How well do first-principles methods describe OsOF5 (Pna21)?

Volume
- experiment: 13.79 Å³/atom (133 K, diffraction)
- calculated, r2SCAN+rVV10: 13.01 Å³/atom